compound; symmetry; case; method; remark; result; measured
Li8GeO6; R-3, no. 148; -; SevenNet-0+D3(BJ) (machine-learned potential); -; volume 7.9 Å³ per atom; Li8GeO6 (P63cm): volume 9.37 Å³/atom (diffraction)
ordered AlSe0.5S0.5; -; 2D slab; PBEsol; doubtful; electron affinity 4.10 eV; -
Ni2GeSi; P21; -0.5% biaxial strain in the (001) plane; PBEsol; -; "longest distance from Si to its first shell of neighbours 2.896 Å; strain normal to the (001) plane 0.758 %"; -
Zr3N4 (zirconium(IV) nitride); I-43d, no. 220; -; LDA; -; computed band gap 1.43 eV; Zr3N4 (cubic (c-Zr3N4), I-43d): band gap 1.6 eV
Sb2SSeTe; R3m, no. 160; under biaxial strain of -1.5% in the (0001) plane; PET-MAD-S 1.6+D3(BJ) (machine-learned potential); without LO-TO splitting; top optical phonon 215 cm⁻¹; -
Pb2ZrSnO6; Amm2, no. 38; under biaxial strain of -2% in the (001) plane; PBEsol; -; "lattice constant a 4.044 Å; lattice constant b 8.046 Å; lattice constant c 8.503 Å; density 8.646 g/cm³; mean distance to the nearest neighbour 2.111 Å; shortest distance from Sn to its first shell of neighbours 2.017 Å"; -
AlB3N3P; Imm2; -; GFN1-xTB (tight binding); -; lowest optical phonon at the zone centre (negative if imaginary) -226.1 cm⁻¹; -
PbGe3Se4; Pm; +3% biaxial strain in the (001) plane, other dimensions held; rev-vdW-DF2; -; mean electron mass 0.31 electron masses; -
La2MnFeO6; P4/mmm, no. 123; -; PBE; -; "density 6.882 g/cm³; mean distance to the nearest neighbour 2.091 Å; lattice constant a 3.871 Å; lattice constant c 7.803 Å; mean distance from the Mn site to its 6 nearest neighbours 1.932 Å"; -
ordered W0.5Mo0.5Se2; Pmmn, no. 59; under biaxial strain of +1% in the (010) plane; PBE; doubtful: the k-points may have missed a band edge, or a crossing of bands; mean electron mass 0.80 electron masses; -
Co2NiPt; I4/mmm; -; SevenNet-0 (machine-learned potential); without LO-TO splitting; top optical phonon 208 cm⁻¹; -
CrSi; Pm-3m; -; SCAN; -; "density of states within about 0.2 eV of the Fermi level 0.632 states/eV per atom; mean Fermi velocity 3.584 10⁵ m/s; spin polarisation near the Fermi level -76.19 %; largest spin moment on one atom 1.919 μB"; -
SnO2; P3221; -; SevenNet-0 (machine-learned potential); -; "elastic constant C44 8.73 GPa; Poisson's ratio (Hill average) 0.320; longitudinal speed of sound in a polycrystal 2.517 km/s; transverse speed of sound in a polycrystal 1.294 km/s; elastic Debye temperature 165.6 K"; "SnO2 (P42/mnm): Poisson's ratio 0.29 (single crystal, Voigt-Reuss-Hill average of ultrasonic elastic constants), Debye temperature 570 K; SnO2 (rutile, P42/mnm): longitudinal speed of sound 7.02 km/s, transverse speed of sound 3.818 km/s (298 K, Hill average from single-crystal constants, ultrasonic pulse)"
ordered WTe0.75S1.25; -; 2D slab, under an in-plane biaxial strain of +0.75%; PET-OMat-S (machine-learned potential); -; "energy relative to the unstrained cell 1.354 meV/atom; mean in-plane stress, positive in tension 0.856 N/m"; -
TaNbV2O10; Pm, no. 6; under biaxial strain of -1.2% in the (100) plane; r2SCAN+D3(BJ)-ATM; -; computed band gap 2.12 eV; -
BiSbS3; -; 2D slab; PBE; -; electron affinity 5.04 eV; -